* Li<sub>3</sub>Hg in Fm-3m: PET-OMat-S (machine-learned potential) bulk modulus 25 GPa
* Ti4PtSi3 in Pm, +3% uniaxial strain along [001], other dimensions held: SevenNet-l3i5 (machine-learned potential) energy relative to the unstrained cell 7.562 meV/atom, uniaxial stress, positive in tension 5.077 GPa
* NbWS<sub>2</sub>Se<sub>2</sub> in P3m1, (0001) in-plane biaxial strain of +3%, no out-of-plane cell relaxation: DFT-r2SCAN density of states within about 0.2 eV of the Fermi level 0.480 states/eV per atom
* demicheleite-(Br) (bismuth sulfobromide) in Pnma, +2.25% uniaxial deformation along [010], cell otherwise fixed: PET-OMat-S+D3(BJ) (machine-learned potential) energy relative to the unstrained cell 2.466 meV/atom, uniaxial stress, positive in tension 1.287 GPa
* ordered Hg<sub>0.5</sub>Zn<sub>0.5</sub>S in Cm, +0.75% (010) biaxial strain: PBE0@PBE theoretical smallest direct gap 2.058 eV
* wurtzite zinc oxide in P6<sub>3</sub>mc, +1.6% axial strain in the [1-100] direction: Tersoff (force field) lowest optical phonon at the zone centre (negative if imaginary) 140.9 cm⁻¹
* SiPbN<sub>2</sub>F<sub>2</sub> in Cmmm: PBE+D3(BJ) formation energy -0.81 eV per atom
* ordered In<sub>0.5</sub>Ga<sub>0.5</sub>S, nanosheet, lattice fixed to that of InGaSe<sub>2</sub>: DFT-HSE06 ionization potential 6.58 eV
* IGZO (InGaZnO<sub>4</sub>) in R3m, +1% (0001) biaxial strain: DFT-PBEsol mean electron effective mass 0.18 electron masses [observed: unstrained InGaZnO4 (R-3m): electron mass = 0.2 m_e (Seebeck coefficient against carrier density)]
* VPtSSe<sub>3</sub> in P3m1, -1.5% (0001) biaxial strain: PBE+D3(BJ) lattice constant a 3.527 Å, lattice constant c 10.65 Å, density 7.452 g/cm³, mean distance to the nearest neighbour 2.461 Å, shortest distance from Pt to its first shell of neighbours 2.481 Å, longest distance from Pt to its first shell of neighbours 2.487 Å
* zincblende aluminum arsenide: PBE+D3(BJ) longitudinal speed of sound in a polycrystal 5.862 km/s, transverse speed of sound in a polycrystal 3.336 km/s, elastic Debye temperature 389.2 K [observed: longitudinal speed of sound = 5.7 km/s (approximate, derived from GaAs/AlAs superlattice line frequencies with elastic model, along growth axis, Raman folded acoustic phonons), Debye temperature = 416 K (single crystal)]
* monoclinic InGaAl2Sb4 in Cm, #8: PET-MAD-S 1.6 (machine-learned potential) bulk modulus 48 GPa
* NaBi in P4/mmm: DFT-PBEsol density of states within about 0.2 eV of the Fermi level 0.358 states/eV per atom, mean Fermi velocity 10.64 10⁵ m/s
* ordered W<sub>0.5</sub>Mo<sub>0.5</sub>O<sub>3</sub> in P2<sub>1</sub>, -0.75% axial strain in the [010] direction: DFT-PBEsol (remark: doubtful) hole mass (harmonic mean over directions) 1.663 m_e
* Cu<sub>3</sub>PSb in P-6m2: PET-OMat-S (machine-learned potential) volume 19.0 Å³ per atom
* Li<sub>2</sub>Co<sub>3</sub>NbO<sub>8</sub> in R-3m: vdW-DF-cx volume 9.7 Å³ per atom